Simulation summary

Crystal	Symmetry	Method	Remark	Result	experiment
Ga3Co2Mn	P4/mmm, No. 123	DFT-r2SCAN	-	maximum local moment m_max 3.33 μ_B; magnetization 0.00 T; magnitude of the spin polarisation of the Fermi-level density of states 0.00 %; energy by which FM order is favored over the best competing order -9 meV per magnetic atom	-
PtCo14	P4_2/mnm, No. 136	DFT-r2SCAN	-	maximum local moment m_max 2.06 μ_B; magnetization 1.82 T; magnitude of the spin polarisation of the Fermi-level density of states 76 %; energy by which FM order is favored over the best competing order 115 meV per magnetic atom	-
Ti7RhZn8N16	P1, No. 1	DFT-r2SCAN	the magnetic order is undecided	maximum local moment m_max 0.39 μ_B; magnetization 0.03 T; energy by which FM order is favored over the best competing order -1 meV per magnetic atom	-
ZrMn6Sn6	P6/mmm	DFT-r2SCAN	-	maximum local moment m_max 3.63 μ_B; magnetization 0.00 T; magnitude of the spin polarisation of the Fermi-level density of states 0.00 %; energy by which FM order is favored over the best competing order -25 meV per magnetic atom	ordered moment = 2.11 μB (for Mn, at 2 K, by neutron diffraction)
Mn8CaO16	Pc, No. 7	r²SCAN+U	the magnetic order is undecided	maximum local moment m_max 3.27 μ_B; magnetization 0.00 T; energy by which FM order is favored over the best competing order -1 meV per magnetic atom	-
Co3Mn5	Cmmm, No. 65	DFT-r2SCAN	-	maximum local moment m_max 3.41 μ_B; magnetization 1.67 T; magnitude of the spin polarisation of the Fermi-level density of states 87 %	-
Sn8Cd3Be4TcP16	I-4, No. 82	DFT-r2SCAN	the magnetic order is undecided	maximum local moment m_max 0.20 μ_B; magnetization 0.01 T; magnitude of the spin polarisation of the Fermi-level density of states 16 %; energy by which FM order is favored over the best competing order -1 meV per magnetic atom	-
FeCo4	I4/m	DFT-r2SCAN	-	maximum local moment m_max 3.00 μ_B; magnetization 2.21 T; magnitude of the spin polarisation of the Fermi-level density of states 64 %; energy by which FM order is favored over the best competing order 197 meV per magnetic atom	Fe0.2Co0.8 (alloy): saturation moment per atom = 1.95 μB
Sr2Cr2F10·H2O	Cmce, No. 64	r²SCAN+U	the magnetic order is undecided	maximum local moment m_max 2.40 μ_B; magnetization 0.00 T; energy by which FM order is favored over the best competing order -3 meV per magnetic atom	-
Cu24LuBa7O32	Fmmm, No. 69	r²SCAN+U	the magnetic order is undecided	maximum local moment m_max 0.62 μ_B; magnetization 0.00 T; magnitude of the spin polarisation of the Fermi-level density of states 0.00 %	-
V9Mg7O16	P-1, No. 2	DFT-HSE06	-	maximum local moment m_max 2.18 μ_B; magnetization 0.11 T; energy by which FM order is favored over the best competing order -276 meV per magnetic atom	-
Hf4N3	R3m	DFT (LDA)	the magnetic order is undecided	maximum local moment m_max 0.07 μ_B; magnetization 0.07 T; magnitude of the spin polarisation of the Fermi-level density of states 16 %	-
Cu7PbSr8F32	Immm, No. 71	r²SCANh	the magnetic order is undecided	maximum local moment m_max 0.80 μ_B; magnetization 0.02 T; energy by which FM order is favored over the best competing order 0.0 meV per magnetic atom	-
TlY3	Pm-3m, No. 221	DFT-r2SCAN	-	maximum local moment m_max 0.43 μ_B; magnetization 0.19 T; magnitude of the spin polarisation of the Fermi-level density of states 71 %; energy by which FM order is favored over the best competing order 16 meV per magnetic atom	-
Ti2CrO5	P-1, No. 2	r²SCAN+U+rVV10	-	maximum local moment m_max 2.43 μ_B; magnetization 0.00 T	-
lithium iron arsenide (LiFeAs)	P4/nmm, No. 129	DFT-r2SCAN	-	maximum local moment m_max 2.82 μ_B; magnetization 0.00 T; magnitude of the spin polarisation of the Fermi-level density of states 0.00 %; energy by which FM order is favored over the best competing order -121 meV per magnetic atom	-
Cr4InS8	F-43m, No. 216	DFT-r2SCAN	-	maximum local moment m_max 2.68 μ_B; magnetization 0.50 T; magnitude of the spin polarisation of the Fermi-level density of states 100 %; energy by which FM order is favored over the best competing order 18 meV per magnetic atom	-
Zn2AuGd	Fm-3m, No. 225	DFT-r2SCAN	-	maximum local moment m_max 7.10 μ_B; magnetization 0.00 T; magnitude of the spin polarisation of the Fermi-level density of states 0.00 %; energy by which FM order is favored over the best competing order -19 meV per magnetic atom	-
CoBa3O5	I4/mcm, No. 140	r²SCAN+U	-	maximum local moment m_max 2.95 μ_B; magnetization 0.00 T; energy by which FM order is favored over the best competing order -1 meV per magnetic atom	-
cubic barium manganite	-	r²SCAN+U	-	maximum local moment m_max 2.60 μ_B; magnetization 0.00 T; energy by which FM order is favored over the best competing order -25 meV per magnetic atom	BaMnO3 (hexagonal, P63/mmc): ordered moment = 3 μB (for Mn, 1.8 K)
Sc16Mg7CuO32	P-43m, No. 215	r²SCAN0	the magnetic order is undecided	maximum local moment m_max 0.85 μ_B; magnetization 0.02 T	-
RbK2GdV2O8	P-3m1	r²SCAN+U	the magnetic order is undecided	maximum local moment m_max 6.85 μ_B; magnetization 0.34 T; energy by which FM order is favored over the best competing order 0.0 meV per magnetic atom	-
τ-manganese aluminum	P4/mmm, No. 123	DFT-r2SCAN	-	maximum local moment m_max 3.19 μ_B; magnetization 0.00 T; magnitude of the spin polarisation of the Fermi-level density of states 0.00 %; energy by which FM order is favored over the best competing order -53 meV per magnetic atom	MnAl (L1_0, P4/mmm): saturation magnetisation = 0.704 T (298 K); MnAl (τ, P4/mmm): ordered moment = 1.94 μB (for Mn)
Ba2GdCu2CoO7	Pmmm	r²SCAN+U	-	maximum local moment m_max 6.89 μ_B; magnetization 0.00 T; energy by which FM order is favored over the best competing order -16 meV per magnetic atom	-
Co4Fe5Ge	C2/m, No. 12	DFT-r2SCAN	-	maximum local moment m_max 3.04 μ_B; magnetization 2.08 T; magnitude of the spin polarisation of the Fermi-level density of states 5 %; energy by which FM order is favored over the best competing order 141 meV per magnetic atom	-
Ti3Sr3O8	C2/m, No. 12	DFT-r2SCAN	the magnetic order is undecided	maximum local moment m_max 0.35 μ_B; magnetization 0.13 T; magnitude of the spin polarisation of the Fermi-level density of states 80 %; energy by which FM order is favored over the best competing order 4 meV per magnetic atom	-
HgDy4	I4/mmm, No. 139	DFT-r2SCAN	4f moments left out	maximum local moment m_max 0.28 μ_B; magnetization 0.09 T; magnitude of the spin polarisation of the Fermi-level density of states 22 %	-
Zr7Ta8VC16	P-1	DFT-r2SCAN	-	maximum local moment m_max 1.32 μ_B; magnetization 0.00 T; magnitude of the spin polarisation of the Fermi-level density of states 0.00 %; energy by which FM order is favored over the best competing order -15 meV per magnetic atom	-
perovskite IrSrO3	-	DFT-r2SCAN	-	maximum local moment m_max 0.46 μ_B; magnetization 0.19 T; magnitude of the spin polarisation of the Fermi-level density of states 87 %; energy by which FM order is favored over the best competing order 18 meV per magnetic atom	-
MoZr7Sr8O24	P-1, No. 2	r²SCAN0	-	maximum local moment m_max 1.08 μ_B; magnetization 0.00 T; energy by which FM order is favored over the best competing order -2 meV per magnetic atom	-
MoNd3O7	P2_12_12_1, No. 19	DFT-HSE06	4f moments left out	maximum local moment m_max 0.45 μ_B; magnetization 0.00 T; energy by which FM order is favored over the best competing order -16 meV per magnetic atom	-
V4SrO10	P-1, No. 2	r²SCAN+U	the magnetic order is undecided	maximum local moment m_max 0.66 μ_B; magnetization 0.12 T; energy by which FM order is favored over the best competing order 0.0 meV per magnetic atom	-